| Crystal | Symmetry | System | Method | Remark | Ionization potential (IP) [eV] | experiment |
|---|---|---|---|---|---|---|
| InSc5N6 (100) | C2/m, monoclinic | 14.3 Å thick layer | PBE | - | 3.5 | - |
| Ga4In7AlTe2Se10 | - | sheet | PBE+D4 | doubtful | 5.7 | - |
| orthorhombic Sb2Se3 | - | sheet, thickness 1 layer | optB88-vdW | - | 5.5 | Sb2Se3 (orthorhombic, Pbnm setting, Pnma): ionisation energy = 5.13 eV ((100) face, XPS valence band edge and secondary electron cut-off) |
| Zr2Hf2Se3S5 | - | sheet | HSE06 | - | 6.5 | - |
| HfNBr | - | sheet | PW91 | - | 6.0 | - |
| zinc-blende GaAs | F-43m | (110) surface, 10.2 Å film | HSE06@PBE | - | 5.3 | ionisation energy = 5.5 eV (zinc blende, single crystal, (110) face, cleaved in UHV) |
| cotunnite-type CaF2 (010) | - | 3.6 Å thick layer | PBE | - | 9.2 | CaF2 (Fm-3m): ionisation energy = 11.96 eV (printed as work function, counted from valence band top) |
| Ge2SiC | R3m | (11-20) surface, 3.5 Å film | LDA | - | 5.0 | - |
| CdSb | Pbca | (010) surface, 12.2 Å film | vdW-DF-cx | - | 4.5 | - |
| CdCl2 | R-3m | sheet, 3 layers | LDA | - | 8.1 | - |
| monoclinic GaAlO3 | C2/m | (100) surface, 17.5 Å film | HSE06@PBE | - | 8.2 | - |
| Al3P2As (100) | Pmn21, orthorhombic | 5.9 Å thick layer | PBE | - | 5.5 | - |
| CaFCl | P3m1 | sheet, 1 layer | PBE+D3(BJ) | doubtful | 6.1 | - |
| Sn3Se2S4 | P-1, triclinic | sheet, thickness 1 layer | r2SCAN+D3(BJ) | - | 6.8 | - |
| ordered AlP0.5As0.5 (11-20) | R3m, rhombohedral | 11.8 Å thick layer | r2SCAN | - | 5.8 | - |
| hexagonal CdS (10-10) | - | 10.7 Å thick layer | PBE | - | 5.9 | CdS (P63mc): ionisation energy = 7.26 eV (photoemission) |